Calculated properties

Task: estimate the OFR2 result for zinc-blende SiGe (space group F-43m).
Answer: mean electron mass 0.27 electron masses

Q: What does PET-OMat-S (machine-learned potential) give for Ga2 Mg1 Se3 Te1 (space group P1) (P1 configuration, 50% heteroatomic pairs)?
A: The volume is 28 Å³ per atom.

Task: estimate the PBEsol result for Ag1 Cd1 F3 (space group Pm-3m).
Answer: shear modulus (Hill average) 12.59 GPa, Young's modulus (Hill average) 35.71 GPa, elastic constant C11 135.2 GPa, elastic constant C12 40.87 GPa and elastic constant C44 2.87 GPa

Task: estimate the LDA result for Ir1 Mn1 O4 (space group C2/m).
Answer: density of states within about 0.2 eV of the Fermi level 0.541 states/eV per atom, spin polarisation near the Fermi level 33.18 % and largest spin moment on one atom 2.739 μB

Q: What does MACE-MPA-0 (machine-learned potential) give for Ge4 Hf3 (space group Cmcm)?
A: The shear modulus (Hill average) is 69.90 GPa, the Young's modulus (Hill average) is 177.0 GPa, the Poisson's ratio (Hill average) is 0.266, the longitudinal speed of sound in a polycrystal is 4.523 km/s, the transverse speed of sound in a polycrystal is 2.553 km/s and the elastic Debye temperature is 321.0 K.

Q: What does PET-MAD-S 1.6+D3(BJ) (machine-learned potential) give for carbon dioxide (space group Pbcn)?
A: The volume is 15 Å³ per atom.
Experiment gives CO2 (Pa-3) a volume of 14.82 Å³/atom (150 K, diffraction).

Q: What does HISS give for Co1 Ni2 Pt2 Rh1 (space group Cm)?
A: The calculated band gap is 0.0 eV.

Task: estimate the PBEsol result for Co2 Mo3 Ni1 (space group P-6m2) (remark: doubtful: the cell is unstable against strain in DFT).
Answer: bulk modulus 257 GPa

Task: estimate the HSE06+D3 result for C4H5IN2O (space group P-1) (-3% biaxial strain parallel to (010)).
Answer: longest distance from O to its first shell of neighbours 1.397 Å and strain normal to the (010) plane 2.063 %

Q: What does r²SCAN give for Ir1 La1 O6 Sb1 (space group P312) (-1.5% biaxial strain parallel to (0001))?
A: The net moment is 0.1 μB per atom.

Task: estimate the r²SCAN+rVV10 result for Ge3 Ni1 Pt2 Ti2 Zr1 (space group P1) (P1 configuration, 56% heteroatomic pairs) (remark: doubtful).
Answer: mean electron mass 1.31 electron masses

Task: estimate the r²SCAN result for Co1 Nb2 (space group P-3m1) (-3% biaxial strain parallel to (0001)).
Answer: density of states within about 0.2 eV of the Fermi level 0.747 states/eV per atom, spin polarisation near the Fermi level 32.42 % and largest spin moment on one atom 1.414 μB